Computed values

vdW-DF-cx gives SrRh2P2 (I4/mmm) a volume per atom of 18.1 Å3/atom.
vdW-DF gives CaMo2As2 (I4/mmm) a volume per atom of 21.2 Å3/atom.
r²SCAN gives ScTlSe2 (R-3m) a volume per atom of 26.2 Å3/atom.
r²SCAN predicts that cubic Rb2Te (-2% uniaxial strain along [001]) has a volume per atom of 51.8 Å3/atom.
PBEsol predicts that Ag3Rh (P-6m2) has a volume per atom of 15.8 Å3/atom.
PBE gives rock-salt CaS a volume per atom of 23.5 Å3/atom. In experiments on CaS (Fm-3m), the volume is 23.03 Å³/atom (diffraction).
LDA predicts that B2 RhAl (at 3 GPa) has a volume per atom of 12.7 Å3/atom.
PBE gives L12 Ti3Al (Pm-3m) a volume per atom of 16.6 Å3/atom. Experimentally, Ti3Al (P63/mmc) has a volume of 16.72 Å³/atom (300 K, diffraction).
PBE predicts that NiAs-type MgSe (P6_3/mmc) has a volume per atom of 20.9 Å3/atom.
PBE+SOC predicts that rock-salt HfN has a volume per atom of 11.7 Å3/atom. Experimentally, it has a volume of 11.53 Å³/atom (diffraction).
LDA gives NaMgAs (P4/nmm) a volume per atom of 21.9 Å3/atom. Experimentally, NaMgAs (P4/nmm) has a volume of 23.26 Å³/atom (diffraction).
optB88-vdW predicts that gamma TiAl (-3% biaxial strain in the (001) plane) has a volume per atom of 15.6 Å3/atom.
PET-OMAD-S (machine-learned potential) gives RbYS2 (R-3m) a volume per atom of 26.4 Å3/atom. When it is measured, the volume is 26.95 Å³/atom (302 K, diffraction).
PBEsol predicts that half-Heusler LiZnAs (F-43m) has a volume per atom of 17.0 Å3/atom.
LDA gives cubic perovskite CsCaF3 (Pm-3m) (at 4 GPa) a volume per atom of 16.5 Å3/atom.
PET-OMAD-S (machine-learned potential) predicts that rock-salt SrTe (Fm-3m) has a volume per atom of 36.1 Å3/atom.
r²SCAN gives O3-NaScO2 (R-3m) (-1% biaxial strain in the (0001) plane) a volume per atom of 11.5 Å3/atom. As measured, unstrained NaScO2 (R-3m) has a volume of 11.77 Å³/atom (diffraction).
PBE predicts that cubic ReO3 (at 10 GPa) has a volume per atom of 12.8 Å3/atom. Measurements on ReO3 (Pm-3m) at ambient pressure find a volume of 13.02 Å³/atom (diffraction).
PBEsol predicts that NbZr3N4 (P4/mmm) has a volume per atom of 11.5 Å3/atom.
PBEsol gives 211 MAX phase V2AlC (at 6 GPa) a volume per atom of 11.3 Å3/atom.
PET-MAD-S 1.6 (machine-learned potential) predicts that c-BN (at 16 GPa) has a volume per atom of 5.6 Å3/atom. Experiment gives BN (F-43m) at ambient pressure a volume of 5.91 Å³/atom (diffraction).
PET-MAD-S 1.6 (machine-learned potential) predicts that PdTe2 (P-3m1) has a volume per atom of 25.3 Å3/atom. In the lab, it shows a volume of 23.90 Å³/atom (113 K, diffraction).
PBEsol predicts that GaP (+1% biaxial strain in the (001) plane) has a volume per atom of 20.3 Å3/atom. In the lab, unstrained GaP (F-43m) shows a volume of 20.24 Å³/atom (diffraction).
optB88-vdW gives TiGe (P63/mmc) a volume per atom of 21.5 Å3/atom.